Calculated properties

At the r2SCAN+rVV10 level, a (10-1)-oriented surface of monoclinic CuMg2V2O8 (space group No. 14) shows a specific surface energy of 1.12 J m-2. According to Slack's formula on r2SCAN's elastic constants, tetragonal Ag2InAlSe4 (space group No. 82) has a lattice thermal conductivity at 300 K from the Slack model of 0.8 W m⁻¹ K⁻¹. According to HSE06 hybrid DFT, rhombohedral LiCaH3 (space group No. 167) has a theoretical lowest direct bandgap of 3.59 eV. At the r2SCAN meta-GGA level, a (130)-oriented surface of orthorhombic Y2ZnSi3 (space group No. 70) shows an E_vac − EF of 4.11 eV. According to r2SCAN+rVV10, triclinic AgTa2F12 (space group No. 2) has a formation energy of -3.08 eV/atom. According to r2SCAN+rVV10, tetragonal TlYTe4 (space group No. 125) has a density of 6.76 g/cm^3, a formation energy with respect to competing phases of 8 meV/atom and a cohesive energy of 3.61 eV/atom. According to r2SCAN+rVV10, KCu2S3 (space group Cmcm) has a mass of sulfur liberated in step 1 relative to initial sample mass of 12.2 %. At the HSE06 hybrid DFT level, La2MoO6 (space group I-42m) shows a theoretical lowest direct bandgap of 5.15 eV. When it is measured, the band gap is 3.65 eV (powder, absorption edge from reflection spectrum). At the AFQMC on the volume (with the RPA's size correction) level, monoclinic GaAlAsP (space group No. 9) shows an AFQMC equilibrium volume of 21.52 Å^3/atom, an AFQMC volume correction of -0.2 % and a bulk modulus K calculated with AFQMC of 83.8 GPa. According to r2SCAN+rVV10, a (103)-oriented surface of tetragonal AgCuZnGeTe4 (space group No. 82) has a specific surface energy of 0.48 J m-2. According to the RPA on a reaction (on r2SCAN's orbitals, with some energies from r2SCAN), orthorhombic ZnSiN2 (space group Pna21) (remark: with the correction of another form of a product) has an energy released by reactive uptake of O2 in the random-phase approximation of 6.04 eV per molecule. At the r2SCAN meta-GGA level, orthorhombic Li8Bi2Te (space group No. 71) shows a K0 of 27 GPa. At the r2SCAN+U level, NaCe(SO4)2·H2O (space group P32) (remark: not an altermagnet) shows a spin polarisation of the current along its most favourable direction of 0.00 %, a maximum altermagnetic splitting ΔE_max of 0.00 eV and an average altermagnetic spin splitting of 0.000 eV. According to r2SCAN+U, a (10-14)-oriented surface of rhombohedral FeIn(BO3)2 (space group No. 148) has a specific surface energy of 0.88 J m-2. According to HSEsol, rhombohedral TlTmTe2 (space group No. 166) (remark: 4f levels left out) has a theoretical energy gap of 0.82 eV. At the r2SCAN+rVV10 level, a (11-20)-oriented surface of rhombohedral ZnInPSe (space group No. 160) shows an ionization potential of 5.66 eV. According to r2SCAN meta-GGA, the (201) surface of Sc2Au (space group Pnma) has a specific surface energy of 1.49 J m-2. At the r2SCAN meta-GGA level, trigonal Na4Mg(SCN)6 (space group No. 163) shows a net spin moment of 0.00 Bohr magnetons per atom. At the r2SCAN+rVV10 level, AgAl(SO4)2 (space group C2/m) shows a formation energy of -1.75 eV/atom. At the r2SCAN meta-GGA level, orthorhombic YNiP2 (space group No. 62) shows a formation energy of -1.08 eV/atom. At the r2SCAN meta-GGA level, tetragonal LuMn2Ge2 (space group No. 139) shows a cell volume per atom of 17.2 Å^3/atom. According to r2SCAN meta-GGA, pyrochlore Tb2Zr2O7 has a cell volume per atom of 13.2 Å^3/atom. According to r2SCAN meta-GGA, hexagonal ZrCuGa (space group No. 194) has a density of 7.55 g/cm^3, a formation energy with respect to competing phases of 25 meV/atom, a cohesive energy of 4.63 eV/atom and a density of states at the Fermi level of 0.75 per eV per atom. According to diffusion Monte Carlo on cohesion (with LDA's fixed nodes, against r2SCAN), α-cesium monoantimonide has a change in cohesive energy on going from DFT to diffusion QMC of 0.07 eV/atom.